According to DSH, triclinic KSeO4 [P-1, no. 2] has a calculated lowest direct band-gap energy E_dir of 9.124 eV.

At the DFT (PBEsol) level, orthorhombic ordered Mg0.25Cd0.25Hg0.5Te [Pmm2, no. 25] shows a calculated lowest direct band-gap energy E_dir of 0.242 eV.

At the M08-SO level, monoclinic CdTiSi2O7 [C2, no. 5] shows a calculated lowest direct band-gap energy E_dir of 8.166 eV and a median optical transition energy of 14.91 eV.

At the HSE06 hybrid DFT level, triclinic BaSc2Te4O12 [P-1, no. 2] shows a calculated lowest direct band-gap energy E_dir of 4.909 eV and a median optical transition energy of 8.846 eV.

At the HSE06 hybrid DFT level, rock-salt YN [Fm-3m] (+1.12% shear strain between [001] and [110]) shows a calculated lowest direct band-gap energy E_dir of 1.512 eV, a total energy per atom referenced to zero strain of 0.775 meV per atom and a stress in shear of 1.525 GPa. As measured, unstrained YN (Fm-3m) has a smallest direct gap of 1.45 eV (powder, optical absorption edge).

According to HSEsol, MgCd2ZnTe4 [P-42m] has a calculated lowest direct band-gap energy E_dir of 2.005 eV and a directionally averaged hole effective mass (harmonic mean) of 0.270 m_e.

At the HISS level, TlSe-type In0.5Ga0.5Se (+2.4% strain along the [110] axis, no transverse cell relaxation) shows a calculated lowest direct band-gap energy E_dir of 0.521 eV, a total energy per atom referenced to zero strain of 1.981 meV per atom and a uniaxial stress (+ tensile, − compressive) of 0.994 GPa.

According to r²SCAN+D3(BJ), rhombohedral hafnium tin platinum selenide HfSnPtSe6 [R3, no. 146] (at p = 3 GPa) has a calculated lowest direct band-gap energy E_dir of 1.201 eV.

At the r²SCAN+D3(BJ) level, C12H16CdN2S8 [C2/m] (-1.6% biaxial strain in the (010) plane) shows a calculated lowest direct band-gap energy E_dir of 1.571 eV.

According to r2SCAN meta-GGA, monoclinic C2P2O6Te2 [C2/c, no. 15] (at p = 6 GPa) has a calculated lowest direct band-gap energy E_dir of 1.975 eV.

According to SCC-DFTB+LJ (tight binding), C14H8O2 [P21/c] has a calculated lowest direct band-gap energy E_dir of 2.233 eV.

At the HSE06 hybrid DFT level, tetragonal Lu3Ta2N5O2 [I4/mmm, no. 139] shows a calculated lowest direct band-gap energy E_dir of 1.421 eV.

At the HSE06 hybrid DFT level, Bi3SbS3 [P21/m] (+1% biaxial strain in the (100) plane) shows a calculated lowest direct band-gap energy E_dir of 1.022 eV.

At the HSE06 hybrid DFT level, monoclinic sodium aluminum arsenide NaAlAs [C2/m, no. 12] shows a calculated lowest direct band-gap energy E_dir of 1.719 eV.

At the M06-SX level, orthorhombic ordered Cd0.25Hg0.75Te [Pmn2_1, no. 31] (under biaxial strain of -1.5% in the (001) plane) shows a calculated lowest direct band-gap energy E_dir of 0.463 eV.

At the DD-r²SCANH level, monoclinic C16F8I2 [P2_1/c, no. 14] (at p = 2 GPa) shows a calculated lowest direct band-gap energy E_dir of 3.680 eV.

According to DD-PBE0, monoclinic ordered Ta1.5Nb0.5O5 [Cm, no. 8] (at p = 4 GPa) has a calculated lowest direct band-gap energy E_dir of 3.443 eV.

At the DFT-LDA level, rhombohedral B2AsBi [R3m, no. 160] shows a calculated lowest direct band-gap energy E_dir of 0.316 eV.

At the r2SCAN meta-GGA level, cubic cadmium selenide CdSe [I-43m, no. 217] (cell parameters taken from HgSe) shows a calculated lowest direct band-gap energy E_dir of 1.422 eV. In the lab, unstrained CdSe (wurtzite, P63mc) shows a band gap of 1.73 eV.

According to HSE06 hybrid DFT, rhombohedral yttrium platinum zinc oxide Y2PtZnO6 [R-3, no. 148] has a calculated lowest direct band-gap energy E_dir of 3.707 eV and a directionally averaged hole effective mass (harmonic mean) of 1.449 m_e.

At the evGW@r²SCAN level, tetragonal Rb2SBr4 [I4/mmm, no. 139] ([100]–[001] shear strain: +1.5%) shows a calculated lowest direct band-gap energy E_dir of 5.185 eV.

At the MS2 level, an ultrathin sheet of tungsten molybdenum sulfide WMo2S6 (both in-plane lattice constants changed by +4.5%) shows a calculated lowest direct band-gap energy E_dir of 0.716 eV.

According to HSE06 hybrid DFT, tetragonal lithium vanadium oxide Li3VO4 [I4/mmm, no. 139] (cell parameters taken from Li3NbO4) has a calculated lowest direct band-gap energy E_dir of 1.583 eV. As measured, unstrained Li3VO4 (Pmn21) has an optical gap of 3.87 eV (single crystal, UV-visible transmission edge).

At the HSE06 hybrid DFT level, IrBiSe [P213] (-1.6% uniaxial strain along [111]) shows a calculated lowest direct band-gap energy E_dir of 1.621 eV, a total energy per atom referenced to zero strain of 3.189 meV per atom and a uniaxial stress (+ tensile, − compressive) of -2.968 GPa.

According to HSE06@PBE, trigonal hafnium tin selenide HfSn4Se10 [P-3m1, no. 164] (under biaxial strain of -0.75% in the (0001) plane) has a calculated lowest direct band-gap energy E_dir of 1.598 eV.

At the DD-RSH-CAM level, tetragonal AgH4WNSe4 [I-4, no. 82] (cell parameters taken from AgH4WNS4) shows a calculated lowest direct band-gap energy E_dir of 2.323 eV and a median optical transition energy of 4.683 eV.

At the r²SCAN+rVV10 level, orthorhombic manganese indium silicide MnInSi [Pnma, no. 62] (cell parameters taken from MnAlSi) shows a calculated lowest direct band-gap energy E_dir of 0.776 eV.

According to HSE06 hybrid DFT, monoclinic ordered In0.5Ga0.5TaO4 [Cm, no. 8] has a calculated lowest direct band-gap energy E_dir of 6.102 eV.

According to rVV10, C7H6ClNO4S [P-1] (-1.5% uniaxial strain along [001]) (remark: doubtful: the cell may not be fully relaxed) has a calculated lowest direct band-gap energy E_dir of 2.489 eV.

At the RS-DDH level, monoclinic C7H8N4S [P2_1, no. 4] (under biaxial strain of -3% in the (001) plane) shows a calculated lowest direct band-gap energy E_dir of 5.082 eV.

According to HISS, triclinic C8H6N2O2S4 [P-1, no. 2] has a calculated lowest direct band-gap energy E_dir of 2.348 eV and a directionally averaged hole effective mass (harmonic mean) of 0.876 m_e.

According to DFT (PBEsol), monoclinic cadmium aluminum selenide CdAl4Se7 [C2/c, no. 15] has a calculated lowest direct band-gap energy E_dir of 0.882 eV.